First-principles data

formula & space group & system & functional & remark & result & experimental value \\
\hline
cubic VIrCuGa(1 1 0) & F-43m & 10.5 Å thick & DFT (PBEsol) & - & mean density of states in a window of roughly ±0.2 eV centred on E_F 0.608 states/eV per atom; spin polarization P close to the Fermi level -2.48 %; maximum site-projected spin moment 1.238 μ_B & - \\
Y3RuAu2 & P4/mmm & - & vdW-DF2 & - & mean density of states in a window of roughly ±0.2 eV centred on E_F 0.640 states/eV per atom & - \\
orthorhombic LaZn4(1 1 0) & Cmcm & 5.3 Å thick & hybrid DFT (HSE06) & doubtful & mean density of states in a window of roughly ±0.2 eV centred on E_F 0.427 states/eV per atom & - \\
AuCu3-type UPb3 & - & - & DFT (r2SCAN) & not the ground state & mean density of states in a window of roughly ±0.2 eV centred on E_F 2.058 states/eV per atom; average band velocity magnitude at E_F 1.629 10⁵ m/s; spin polarization P close to the Fermi level 69.92 %; maximum site-projected spin moment 2.618 μ_B & ordered moment 1.7 μB (polycrystal, for U, 4.2 K, powder neutron diffraction) \\